{"compound": "Ag3Au2CuSn6", "space_group": "R-3, rhombohedral", "method": "PET-OMAD-S (machine-learned potential)", "average volume per atom [A^3/atom]": 21.9}
{"compound": "Sr2MgN2", "space_group": "I4/mmm", "method": "GGA-PBEsol", "remark": "doubtful: it relaxed to a cell whose proportions differ from the given one's by over 8%", "average volume per atom [A^3/atom]": 19.7}
{"compound": "Ba4Sn2TiRuO12", "space_group": "I4/mmm, tetragonal", "method": "GGA-PBEsol", "average volume per atom [A^3/atom]": 13.4}
{"compound": "wurtzite zinc selenide", "space_group": "P63mc, hexagonal", "method": "PET-OMAD-S (machine-learned potential)", "average volume per atom [A^3/atom]": 22.4, "experiment": "volume 22.39 Å³/atom (diffraction)"}
{"compound": "La3Ag3AuSn4", "space_group": "Cm, monoclinic", "method": "GGA-PBEsol", "average volume per atom [A^3/atom]": 24.3}
{"compound": "α-NaFeO2-type potassium bismuth sulfide", "method": "GGA-PBEsol", "remark": "doubtful: it relaxed to a cell whose proportions differ from the given one's by over 8%", "average volume per atom [A^3/atom]": 26.6, "experiment": "volume 27.18 Å³/atom (293 K, diffraction)"}
{"compound": "MgLu2", "space_group": "R32, rhombohedral", "method": "GGA-PBEsol", "average volume per atom [A^3/atom]": 26.2}
{"compound": "Pb3SeTe2", "space_group": "I4/mmm, tetragonal", "method": "GGA-PBEsol", "average volume per atom [A^3/atom]": 31.8}